{"compound": "orthorhombic TiCs4SiAs4", "space_group": "I222, No. 23", "method": "r2SCAN+rVV10", "total magnetic moment per atom [μ_B/atom]": 0.00}
{"compound": "orthorhombic SnMgCa", "space_group": "Pnma, No. 62", "method": "DFT (r2SCAN)", "average volume per atom [Å^3/atom]": 26.9, "experiment": "volume 26.68 Å³/atom (diffraction)"}